{"formula": "monoclinic CuBSeS", "sg": "Cc", "xc": "r2SCAN", "E_form [eV/atom]": -0.31}
{"formula": "Cu2HgO3", "sg": "C2/c", "xc": "r2SCAN", "E_form [eV/atom]": -0.58}
{"formula": "cubic CuNi7", "sg": "Fm-3m", "xc": "r2SCAN", "E_form [eV/atom]": 0.03}
{"formula": "CsRuO2", "sg": "I-42d", "xc": "HSE06", "E_form [eV/atom]": -0.84}
{"formula": "rhombohedral Mn2O3", "sg": "R-3", "xc": "r2SCAN+U", "E_form [eV/atom]": -1.95, "expt.": "Mn2O3 (cubic, Ia-3): formation enthalpy -959 kJ/mol"}
{"formula": "orthorhombic InAg2Ge", "sg": "Pmma", "xc": "r2SCAN", "E_form [eV/atom]": 0.08}
{"formula": "orthorhombic Ga7Ge2", "sg": "Amm2", "xc": "r2SCAN", "E_form [eV/atom]": 0.05}
{"formula": "trigonal Al2Ni3Fe", "sg": "P-3m1", "xc": "r2SCAN", "E_form [eV/atom]": -0.46}
{"formula": "AgFeO(SeO3)", "sg": "P21/c", "xc": "r2SCAN+U+rVV10", "E_form [eV/atom]": -0.98}
{"formula": "Sc2NbO5", "sg": "P21/c", "xc": "r2SCAN", "E_form [eV/atom]": -3.41}
{"formula": "tetragonal TiFeLa2PN3", "sg": "P4/nmm", "xc": "r2SCAN", "E_form [eV/atom]": -1.53}
{"formula": "CuGaMoO5", "sg": "C2/m", "xc": "r2SCAN", "E_form [eV/atom]": -1.71}
{"formula": "monoclinic CoGeS4", "sg": "P2", "xc": "r2SCAN+rVV10", "E_form [eV/atom]": -0.38}
{"formula": "orthorhombic Mo3AlN5", "sg": "Cmcm", "xc": "r2SCAN", "E_form [eV/atom]": -0.75}
{"formula": "hexagonal Ir2Sc", "sg": "P6_3/mmc", "xc": "r2SCAN", "E_form [eV/atom]": -0.85, "expt.": "Ir2Sc (Fd-3m): formation enthalpy -198.9 kJ/mol, or -0.6872 eV/atom (powder, direct synthesis calorimetry)"}
{"formula": "Hf2TaWTc3Zn", "sg": "P4mm", "xc": "r2SCAN", "E_form [eV/atom]": -0.37}
{"formula": "monoclinic P4S10", "sg": "Cc", "xc": "r2SCAN+D4", "E_form [eV/atom]": -0.19, "expt.": "P4S10 (P-1): formation enthalpy -309.2 kJ/mol (298 K)"}
{"formula": "orthorhombic Ga5NiSr2Si", "sg": "Cmcm", "xc": "PBEsol", "E_form [eV/atom]": -0.50}
{"formula": "monoclinic Cu3Li2O4", "sg": "C2/m", "xc": "r2SCAN+U", "E_form [eV/atom]": -1.24}
{"formula": "tetragonal Pt4Ge", "sg": "P4/mbm", "xc": "PBEsol", "E_form [eV/atom]": -0.26}
{"formula": "cubic Al3Mn2", "sg": "P4_132", "xc": "r2SCAN", "E_form [eV/atom]": -0.20, "expt.": "Al3Mn2 (phase not stated): formation enthalpy -15.3 kcal/mol, or -0.133 eV/atom (298 K)"}
{"formula": "orthorhombic CoFe14Ge", "sg": "Cmmm", "xc": "r2SCAN", "E_form [eV/atom]": -0.05}
{"formula": "Fe4CoAl4Ge", "sg": "P4/m", "xc": "r2SCAN", "E_form [eV/atom]": -0.18}
{"formula": "Cr2Te3", "sg": "P-31c", "xc": "r2SCAN", "E_form [eV/atom]": -0.46}
{"formula": "hexagonal HgP2", "sg": "P6_3/mmc", "xc": "r2SCAN+rVV10", "E_form [eV/atom]": 0.04}
{"formula": "SrRhAl", "sg": "Imma", "xc": "r2SCAN", "E_form [eV/atom]": -0.47}
{"formula": "Ti2WO6", "sg": "P42/mnm", "xc": "r2SCAN+U", "E_form [eV/atom]": -2.84}
{"formula": "trigonal InGdO2", "sg": "P3m1", "xc": "r2SCAN", "E_form [eV/atom]": -2.66}
{"formula": "monoclinic NbHfSi2", "sg": "P2_1/m", "xc": "r2SCAN", "E_form [eV/atom]": -0.72}
{"formula": "monoclinic Fe2NiO4", "sg": "C2/m", "xc": "r2SCAN+U", "E_form [eV/atom]": -1.53, "expt.": "Fe2NiO4 (Fd-3m): formation enthalpy -1084 kJ/mol (298 K)"}
{"formula": "orthorhombic Sn3InV2", "sg": "Cmmm", "xc": "r2SCAN", "E_form [eV/atom]": -0.10}
{"formula": "orthorhombic ordered Rb0.5Li0.5CuCl2", "sg": "I222", "xc": "r2SCAN+rVV10", "E_form [eV/atom]": -1.40}